Simulation summary

r2SCAN predicts that Ga2AlBN4 (P-42m) (under biaxial strain of -0.75% in the (001) plane) has an a of 4.221 Å, a length of lattice vector c of 4.283 Å, a density ρ of 5.077 g/cc, a mean NN distance of 1.742 Å, a min. B–1NN distance of 1.641 Å and a distance from B to its farthest first-shell neighbor of 1.641 Å.
PBEsol gives La2B3C (Imm2) an a of 3.129 Å, a lattice parameter b of 8.819 Å, a length of lattice vector c of 5.409 Å, a density ρ of 7.172 g/cc and a mean NN distance of 2.115 Å.
r2SCAN predicts that PbSi5C4Ge2 (P3m1) has an a of 3.434 Å, a length of lattice vector c of 17.34 Å, a density ρ of 5.072 g/cc and a mean NN distance of 1.983 Å.
r2SCAN gives TiSi3C4 (Pmm2) an a of 3.126 Å, a lattice parameter b of 6.321 Å, a length of lattice vector c of 4.460 Å, a density ρ of 3.395 g/cc, a mean NN distance of 1.904 Å and an average nearest-neighbor distance around Si (CN = 4) of 1.898 Å.
r2SCAN predicts that CsCl-type PdIn has an a of 3.272 Å, a density ρ of 10.49 g/cc, a mean NN distance of 2.834 Å and an average nearest-neighbor distance around Pd (CN = 8) of 2.834 Å. In experiments on it, a = 3.243 Å.
r2SCAN gives TiGaSb (P4/nmm) an a of 3.772 Å, a length of lattice vector c of 8.111 Å, a density ρ of 6.887 g/cc and a mean NN distance of 2.746 Å.
r2SCAN predicts that BaCoF6 (R-3m) has an a of 7.384 Å, a length of lattice vector c of 7.115 Å, a density ρ of 4.601 g/cc and a mean NN distance of 1.966 Å.
HSE06 predicts that SiGe7 (P-4m2) has an a of 4.000 Å, a length of lattice vector c of 11.28 Å, a density ρ of 4.939 g/cc, a mean NN distance of 2.441 Å, a min. Ge–1NN distance of 2.420 Å and a distance from Ge to its farthest first-shell neighbor of 2.458 Å.
r2SCAN predicts that delafossite LaCuO2 (R-3m) has an a of 3.844 Å, a length of lattice vector c of 16.95 Å, a density ρ of 5.384 g/cc, a mean NN distance of 1.964 Å and an average nearest-neighbor distance around La (CN = 6) of 2.443 Å. As measured, it has a = 3.833, c = 17.092 Å (delafossite).
r2SCAN predicts that LaSbS2F2 (Pmn2_1) has an a of 3.966 Å, a lattice parameter b of 6.963 Å, a length of lattice vector c of 8.654 Å, a density ρ of 5.042 g/cc, a mean NN distance of 2.434 Å and a min. La–1NN distance of 2.371 Å.
HSE06 predicts that BaMgO2 (P4/nmm) (P = 16 GPa) has an a of 3.788 Å, a length of lattice vector c of 7.399 Å, a density ρ of 6.057 g/cc, a mean NN distance of 2.094 Å, a min. Mg–1NN distance of 1.952 Å and a distance from Mg to its farthest first-shell neighbor of 1.986 Å.
r2SCAN+D3(BJ) predicts that Hf4TiS6Se4 (P3m1) (+0.5% uniaxial strain along [1-100]) has an a of 3.654 Å, a length of lattice vector c of 29.84 Å, a density ρ of 6.130 g/cc, a mean NN distance of 2.549 Å, a min. Se–1NN distance of 2.589 Å and a distance from Se to its farthest first-shell neighbor of 2.661 Å.
r2SCAN predicts that In2AlAsSb2 (I-4m2) (under biaxial strain of +1.5% in the (001) plane) has an a of 4.509 Å, a length of lattice vector c of 18.55 Å, a density ρ of 5.065 g/cc, a mean NN distance of 2.693 Å, a min. As–1NN distance of 2.688 Å and a distance from As to its farthest first-shell neighbor of 2.688 Å.
r2SCAN predicts that SrCaMgP2 (Cmc2_1) has an a of 4.270 Å, a lattice parameter b of 16.60 Å, a length of lattice vector c of 7.031 Å, a density ρ of 2.851 g/cc, a mean NN distance of 2.737 Å and an average nearest-neighbor distance around P (CN = 6) of 2.875 Å.
r2SCAN gives Ag3Sn (Pm-3m) an a of 4.227 Å, a density ρ of 9.725 g/cc, a mean NN distance of 2.989 Å and an average nearest-neighbor distance around Ag (CN = 12) of 2.989 Å. In the lab, Ag3Sn (Pmmn) shows a density of 9.83 g/cm³ (aged filings).
rVV10 gives TlHS (P-1) an a of 4.071 Å, a lattice parameter b of 4.077 Å, a density ρ of 5.489 g/cc, a mean NN distance of 2.020 Å and an average nearest-neighbor distance around Tl (CN = 4) of 2.718 Å.